First-principles data

* Zr4TiMg5 (P4/mmm), +2% biaxial strain in the (001) plane, other dimensions held: r²SCAN ⟨dNN⟩ 3.047 Å, shortest Ti nearest-neighbour distance 2.974 Å, longest Ti bond length in the first coordination shell 2.974 Å
* Zn2SiAs3 (Cm): r²SCAN density ρ 4.931 g/cm3, ⟨dNN⟩ 2.379 Å, cell parameter a 6.958 Å, unit-cell parameter b 12.03 Å, length of lattice vector c 3.609 Å, lattice angle β of the conventional cell 121.2 degrees
* CoRuCu16 (C2/m): GGA-PBEsol cell parameter a 8.377 Å, unit-cell parameter b 7.574 Å, length of lattice vector c 7.177 Å, density ρ 9.496 g/cm3, ⟨dNN⟩ 2.507 Å, lattice angle β of the conventional cell 115.3 degrees
* Cu3Co2Mo3 (R32, #155): MACE-MPA-0 (machine-learned potential) (remark: without LO-TO splitting) ω_max(Γ) 307 1/cm
* LaSrNaBr6 (P3, #143): r²SCAN (remark: doubtful) hole effective mass mh* harmonically averaged over directions 2.142 m₀
* PbSnLi8O8 (Amm2, #38), on the lattice of Li8SnGeO8: r²SCAN hole effective mass mh* harmonically averaged over directions 1.287 m₀
* MgHg5Se2Te4 (P3m1): rev-vdW-DF2 (remark: doubtful: it includes the strain energy of another functional's geometry) enthalpy of formation -0.2 eV atom⁻¹
* MnLaSb2 (P4/nmm, #129): LDA volume per atom 24 Å^3/atom
* Hg3SeTe2 (Cc, #9): PET-MAD-S 1.6 (machine-learned potential) volume per atom 34 Å^3/atom
* BeHg4Se2Te3 (R3m, #160): GAM enthalpy of formation 0.1 eV atom⁻¹
* W3CAs (Cmcm, #63): GGA-PBEsol theoretical band gap Eg 0.0 eV
* MgZnSiAl2 (I4mm, #107): r2SCAN+SOC enthalpy of formation 0.0 eV atom⁻¹
* Ca2Si3O8 (C2/m, #12), +1% biaxial strain in the (001) plane: HSE theoretical minimum direct band gap 6.566 eV, median photon energy of the optical transitions 14.78 eV, strain energy Es 1.399 meV per atom, half-trace of the in-plane stress tensor (compression negative) 2.334 GPa
* CBr2Se4 (Pna21, #33): HSE06+D3 cell parameter a 21.28 Å, unit-cell parameter b 4.428 Å, length of lattice vector c 8.564 Å, density ρ 4.014 g/cm3, ⟨dNN⟩ 2.114 Å [observed: a = 21.169, b = 4.176, c = 8.496 Å (diffraction, on the paper's own axes)]
* KNaMnH6 (F-43m): LDA electron effective mass 2.16 m₀
* CuVTe2 (P21/m, #11), spins 90° spiral: GGA-PBEsol highest spin moment of any atom 1.626 μB, total energy difference ΔE relative to the FM-initialised state 39.84 meV per V atom, near-Fermi-level density of states (DOS, window half-width ≈ 0.4 eV) 0.554 states/eV per atom
* Cu2MoTi5 (I4/mmm, #139): EAM (force field) arithmetic mean of the Voigt and Reuss shear moduli 44.90 GPa, aggregate Young's modulus Y (VRH) 119.6 GPa, elastic stiffness c11 198.4 GPa, elastic stiffness c12 49.08 GPa, elastic stiffness c13 106.2 GPa, elastic stiffness c33 144.6 GPa
* Al3In2N5 (C2/m, #12): r²SCAN cell parameter a 10.07 Å, unit-cell parameter b 3.042 Å, length of lattice vector c 7.567 Å, density ρ 6.248 g/cm3, ⟨dNN⟩ 2.055 Å, lattice angle β of the conventional cell 119.2 degrees
* Pd5NiSi3 (I-4m2, #119), -1.5% uniaxial strain along [100]: LDA near-Fermi-level density of states (DOS, window half-width ≈ 0.2 eV) 0.519 states/eV per atom
* GaCa2BaO4F (I4/mcm, #140): GGA-PBEsol volume per atom 13 Å^3/atom
* NbTa2AsO10 (Cm, #8): GGA-PBEsol theoretical minimum direct band gap 2.372 eV
* WCuNi6 (P4/mmm): GGA-PBEsol min. optical phonon freq. at Γ (imag. as negative) 136.9 1/cm
* PbTa2 (I4/mmm, #139): r²SCAN elastic stiffness c13 104.2 GPa, elastic stiffness c33 248.0 GPa, elastic stiffness c44 89.24 GPa, νH 0.284, longitudinal sound velocity vl (polycrystalline) 4.076 km/s, S-wave velocity of the polycrystalline material 2.238 km/s
* CaF2 (Fm-3m), +1.5% biaxial strain in the (110) plane: HSE03 electron effective mass 0.55 m₀
* Al2Ga2NP3 (P3m1, #156): GFN1-xTB (tight binding) bulk modulus 73 GPa
* SnHfZrS6 (P3m1, #156): rev-vdW-DF2 min. optical phonon freq. at Γ (imag. as negative) 20.46 1/cm
* Ta2LiNaO6 (R3, #146), R3 order with 23% unlike pairs: HISS theoretical band gap Eg 4.4 eV
* molybdenum diselenide (P-6m2, #187): HSE06+D3 onset energy of strong light absorption (abs. coeff. 10/μm) 2.103 eV, reflectance R at λ = 589 nm 37.42 %, refractive index n (λ = 589 nm) 4.093, extinction coefficient k at 589 nm 0.475, refractive index n (λ = 193 nm) 2.195, extinction coefficient k at 193 nm 2.317 [observed: MoSe2 (P63/mmc): refractive index 4.22]
* molybdenum dioxide (R3m, #160): vdW-DF-cx volume per atom 11 Å^3/atom [observed: MoO2 (P21/c): volume 10.83 Å³/atom (diffraction)]
* Ga2Al3AsSb4 (Cm): HLE17 hole effective mass mh* harmonically averaged over directions 0.135 m₀
* Al2FeVMn2Ti2 (P-4m2, #115): PET-OMat-S (machine-learned potential) (remark: without LO-TO splitting) ω_max(Γ) 354 1/cm
* TiLa2CaO6 (R-3, #148), on the lattice of CaLa2ZrO6: DD-r2SCANH theoretical band gap Eg 5.3 eV